| compound | symmetry | system | theory | remark | result | experiment |
|---|---|---|---|---|---|---|
| (110) MgZrIrAl surface | F-43m, No. 216 | film 9.0 angstroms in thickness | PET-MAD-S 1.6 (machine-learned potential) | - | surface energy 1.22 J/m² | - |
| CsYIn2Cl6 | R3 | neutral In vacancy (site 1 of 2), 30-atom cell | r²SCAN | - | net spin moment of the cell 1.001 μB; largest spin moment on one atom 0.397 μB | - |
| Cd$_7$Se$_2$Te$_5$ | R3m, No. 160 | Au substitutional on Cd (site 4 of 7), sublattice concentration 1/21 | HSE06 | - | theoretical widest gap near the Fermi level 1.041 eV; theoretical gap between filled and empty levels 0.000 eV | Cd7Se2Te5 (alloy, F-43m): band gap = 1.39 eV (film, 295 K, band-edge) |
| IrGe4 | Ccce | (001) surface, 11.4 Å film | optB88-vdW | - | density of states within about 0.2 eV of the Fermi level 0.447 states/eV per atom | - |
| SnTe | P6$_3$/mmc, No. 194 | - | mBEEF | - | density of states within about 0.2 eV of the Fermi level 0.184 states/eV per atom; mean Fermi velocity 6.566 10⁵ m/s | - |
| Sc$_4$PSe$_2$S | P2/m, No. 10 | Cl substitutional on S, sublattice concentration 1/4 | MACE-MPA-0 (machine-learned potential) | - | substitution energy 1.34 eV | - |
| Pt$_9$Cu$_3$B$_5$ | P-62m, No. 189 | neutral B-on-Pt antisite defect (3-fold site), 34 atoms per supercell | HSE06 | - | density of states within about 0.4 eV of the Fermi level 0.232 states/eV per atom | - |
| (110) Mg$_3$RhCu$_2$ surface | P4/mmm, No. 123 | film 6.6 angstroms in thickness | GGA-PBEsol | doubtful | density of states within about 0.2 eV of the Fermi level 0.336 states/eV per atom | - |
| Lu$_2$Ni$_2$In | P4/mbm, No. 127 | - | HISS+SOC | doubtful | density of states within about 0.2 eV of the Fermi level 0.357 states/eV per atom | - |
| Ba$_2$Rh$_3$IrSn$_4$ | P-4m2, No. 115 | Cd substitutional on Sn (site 2 of 3), sublattice concentration 1/16 | r²SCAN | - | substitution energy 0.63 eV | - |
| (010) Cd$_2$HgTe$_3$ surface | Imm2, No. 44 | film 20.7 angstroms in thickness | r²SCAN | - | electron affinity 4.30 eV | - |
| Hg$_6$Cd$_2$Se$_3$STe$_4$ | Pm, No. 6 | - | r²SCAN | - | mean distance from Se to its 4 nearest neighbours 2.710 Å; mean distance from S to its 4 nearest neighbours 2.625 Å | - |
| CsH | P-6m2, No. 187 | neutral Cs vacancy, Cs-rich case, periodic cell with 36 atoms | WC | doubtful: it includes the strain energy of another functional's geometry | formation energy 2.78 eV | - |
| ScMnRh$_6$ | Pmmm, No. 47 | neutral O at an interstitial site, 32 atoms per supercell | r²SCAN | - | density of states within about 0.4 eV of the Fermi level 0.946 states/eV per atom; net spin moment of the cell 0.001 μB; largest spin moment on one atom 3.824 μB | - |
| (110) Fe$_3$Co$_2$Pt$_4$Ni surface | Pmm2, No. 25 | film 6.4 angstroms in thickness | HSE06 | - | theoretical band gap 0.00 eV | - |
| (11-20) Cs$_2$LiIrBr$_6$ surface | P-3m1, No. 164 | film 14.9 angstroms in thickness | HSE06 | - | theoretical band gap 2.99 eV | - |
| Sb$_6$SeTe$_8$ | C2/m, No. 12 | - | r²SCAN+rVV10 | doubtful: it includes the strain energy of another functional's geometry | formation energy -0.15 eV per atom | - |
| RuPb$_3$O$_6$ | Cmc2$_1$, No. 36 | neutral O vacancy (site 1 of 4), 40 atoms per supercell | rVV10 | - | mean outward shift of the defect site's first shell of neighbours 0.160 Å; largest shift of a host atom 1.105 Å | - |
| L21 Co$_2$MnGa | - | - | r²SCAN+rVV10 | - | density of states within about 0.4 eV of the Fermi level 0.763 states/eV per atom; spin polarisation near the Fermi level 11.40 %; largest spin moment on one atom 2.974 μB | ordered moment = 3 μB (L21, for Mn) |
| (100) GaAl$_4$AsSb$_4$ surface | Imm2, No. 44 | film 8.6 angstroms in thickness | r²SCAN+rVV10 | - | ionization potential 5.16 eV | - |
| MgZrF$_6$ | Fm-3m, No. 225 | Hf substitutional on Zr, sublattice concentration 1/4 | HSE06 | - | theoretical widest gap near the Fermi level 9.234 eV; theoretical gap between filled and empty levels 9.234 eV | - |
| (110) B2 VRu surface | - | film 8.4 angstroms in thickness | r²SCAN+SOC | - | work function 4.69 eV | - |
| Ba2CuGa7 | P4mm | neutral Ga vacancy (site 3 of 5), 30-atom cell | EV93 | - | density of states within about 0.4 eV of the Fermi level 0.403 states/eV per atom | - |
| CuNiZn$_2$Si | P2/m, No. 10 | - | r²SCAN+rVV10 | - | formation energy -0.19 eV per atom | - |
| Ba$_2$Ru$_7$O$_{18}$ | P-1, No. 2 | Sn substitutional on Ru (site 4 of 4), sublattice concentration 1/7 | r²SCAN+D3(BJ)-ATM | doubtful | density of states within about 0.4 eV of the Fermi level 0.281 states/eV per atom; largest spin moment on one atom 1.420 μB | - |
| Sr2Au3Zn4Al | C222 | Hg substituting for Au (5-fold site), 1 in 9 | HSE06 | - | substitution energy 0.62 eV | - |
| SrMgRh4 | F-43m | Cu substituting for Rh, 6.25% Cu | HSE06 | doubtful: the average over energy may be far from the value at the Fermi level itself, and can even change the other way | density of states within about 0.4 eV of the Fermi level 0.502 states/eV per atom | - |
| CoSb$_2$O$_3$Br$_2$ | - | F substitutional on O (site 2 of 2) in a sheet, sublattice concentration 1/12 | r²SCAN | not the ground state; doubtful | work function 3.78 eV | - |
| Zn$_3$Se$_2$Te | C222, No. 21 | In substitutional on Zn (next to 3 Se and 1 Te), sublattice concentration 1/12 | HSE06 | - | substitution energy 1.62 eV | - |
| Sr$_2$SbSnAs | P-1, No. 2 | Ge substitutional on As, sublattice concentration 1/6 | GGA-PBEsol | doubtful: the moment doesn't fit the electron count, so bands are partly filled on this k-mesh | net spin moment of the cell 0.670 μB; largest spin moment on one atom 0.119 μB | - |
| Ta$_3$NbW$_2$Ru$_2$ | Pmm2, No. 25 | neutral Nb-on-W antisite defect, 32 atoms per supercell | AM05 | - | density of states within about 0.4 eV of the Fermi level 0.584 states/eV per atom | - |
| rock-salt TiC | Fm-3m | - | GGA-PBEsol | - | density of states within about 0.4 eV of the Fermi level 0.159 states/eV per atom | - |